crystal; space group; case; functional; remark; result; expt.
orthorhombic MgCa2AsSb; Cmc2_1; -; HSE06; -; volume per atom 28.0 Å³ per atom; -
α-tin; Fd-3m; -; PBEsol; -; DOS near EF (about ±0.4 eV) 0.084 states/eV per atom; -
LaRuFeSi2; I-4m2; Zr substituting for La, 1 in 5; vdW-DF3-opt2; doubtful: it includes the strain energy of another functional's geometry; ΔE_sub 0.72 eV; -
hexagonal Mg15Si; P-6m2; neutral missing magnesium atom (site 3 of 5), supercell of 48 atoms, under silicon-rich conditions; PBEsol; -; E_f 0.77 eV; -
Cu2HfS3; P21/m; (010) surface, 9.1 Å film; HISS; -; CBM depth below vacuum 4.55 eV; -
tetragonal NbNO; I4_1md; -; HSE06; -; computed band-gap energy 2.10 eV; NbNO (P21/c): band gap = 2.1 eV (film)
tetragonal AlAg5Co2; P4mm; -; EAM (force field); -; compression modulus 121 GPa; -
trigonal Sn5NiY3; P31m; -; v2-sregTM; -; DOS near EF (about ±0.4 eV) 0.601 states/eV per atom; -
hexagonal In3RhIr2Mg3; P-62m; -; r2SCAN+SOC; -; formation energy from the elements -0.35 eV/atom; -
MnFe5Ni6; C2/m; (100) surface, 18.2 Å film; GAM; -; "DOS near EF (about ±0.2 eV) 0.789 states/eV per atom; spin polarisation near the Fermi level -61.49 %; largest local magnetic moment (spin contribution) 3.378 μ_B"; -
orthorhombic RhTaGe; Pnma; -; r2SCAN; -; DOS near EF (about ±0.4 eV) 0.338 states/eV per atom; -
rhombohedral Zn3BeTeS3; R3m; -; PBEsol; -; CBM effective mass 0.24 m₀; -
HgPF6Br; P1; sheet, 2 layers; HSE06+D3; -; cleavage energy 0.53 J/m2; -
Pb2GeBr6; P-31m; -; HSE03; -; CBM effective mass 0.39 m₀; -
MnAgIn2Te4; I-42m; -; PBEsol+DMFT; -; "long-time d-shell moment in the paramagnet (maximum over sites) 3.931 μ_B; instantaneous d-shell moment (maximum over sites) 3.996 μ_B"; -
orthorhombic GaNi2Ca2C; Immm; (1 0 0) facet, 8.0 Å slab; r2SCAN+rVV10; -; vacuum work function 3.63 eV; -
trigonal ZnAuLaAs2; P3m1; -; vdW-DF3-opt1; -; DOS near EF (about ±0.2 eV) 0.070 states/eV per atom; -
GeSe2; I-42d; Mo substituting for Ge, 1 in 10; HSE06; -; ΔE_sub 0.87 eV; -
CsTe2O6; Fd-3m; neutral O vacancy, 36-atom cell; PBEsol; -; DOS near EF (about ±0.4 eV) 0.057 states/eV per atom; -
trigonal zinc(II) oxide; P3m1; silver replacing zinc (site 6 of 6), 5.56% Ag doping; CAM-B3LYP; doubtful; computed width of the largest electronic gap close to EF 3.140 eV; undoped ZnO (wurtzite, P63mc): band gap = 3.2 eV
trigonal Zn3PtRhIrY3; P3; palladium replacing rhodium, 1/6 substitution; PBEsol; -; ΔE_sub -0.26 eV; -
rhombohedral AgAuPt2Sc4; R-3m; (11-20) facet, 4.7 Å slab; HSE06; -; DOS near EF (about ±0.2 eV) 0.684 states/eV per atom; -
orthorhombic Hg4CdTe5; Imm2; (1 0 0) facet, 9.2 Å slab; HISS; doubtful: the cells may differ in a second way, such as a distortion that only some of them made, so their differences needn't come from the stated change; ionisation energy 5.66 eV; -
chalcopyrite AgGaS2; I-42d; Mo substituting for Ga, 1 in 10; HSE06; -; "a-axis lattice constant 5.761 Å; lattice parameter c 10.54 Å; average bond length at the dopant site (4 nearest neighbors) 2.320 Å; relative change in volume per atom 0.401 %"; -